DFT results

With DFT (LDA), we obtain for rock-salt lead selenide ((111) plane strained biaxially by -1%) a theoretical energy band gap of 0.00 eV. When unstrained PbSe (Fm-3m) is measured, the band gap is 0.27 eV (powder, diffuse reflectance). With GW (G₀W₀@PBE), we obtain for BaTeSe (Fmmm, No. 69) a theoretical energy band gap of 1.15 eV. With DFT-HSE06, we obtain for Pb₃ZrTi₂O₉ (P4mm, No. 99) ((001) plane strained biaxially by +2%) a theoretical energy band gap of 2.95 eV. With DFT-HSE06, we obtain for Sc3GaN4 (Cmmm) a theoretical energy band gap of 1.61 eV. With DFT-PBEsol, we obtain for CaIn2 (P63/mmc) (+1.5% biaxial strain in the (10-10) plane) a theoretical energy band gap of 0.00 eV. Calculations on InGaAlSb3 (P3m1) (+2% uniaxial strain along [1-100]) with DFT-PBEsol yield a theoretical energy band gap of 0.00 eV. With DFT-PBE, we obtain for a sheet of Hf4SSeTe6 (on the lattice of Mo4SSeTe6) a theoretical energy band gap of 0.00 eV. Calculations on cubic HfO2 (Fm-3m) with HSE06@PBE yield a theoretical energy band gap of 5.62 eV. When HfO2 (phase not stated) is measured, the band gap is 5.65 eV (indirect). With GW (G₀W₀@PBE), we obtain for CaCd₂P₂ (P3̄m1, No. 164) (under an applied pressure of 6 GPa) a theoretical energy band gap of 1.72 eV. As measured, CaCd2P2 (P-3m1) at ambient pressure has a band gap of 1.58 eV (powder, photoluminescence). With DFT-PBE, we obtain for pyrite-type palladium diselenide ((111) plane strained biaxially by -1%) a theoretical energy band gap of 0.00 eV. In the lab, unstrained PdSe2 (distorted pyrite-type orthorhombic, Pbca) shows a band gap of 0.4 eV. With r2SCAN+D4, we obtain for GaAl2BN4 (P-6m2) (at 3 GPa) a theoretical energy band gap of 2.27 eV. Calculations on NbCr3C4 (C2/m) (no spin) with DFT-r2SCAN yield a theoretical energy band gap of 0.00 eV.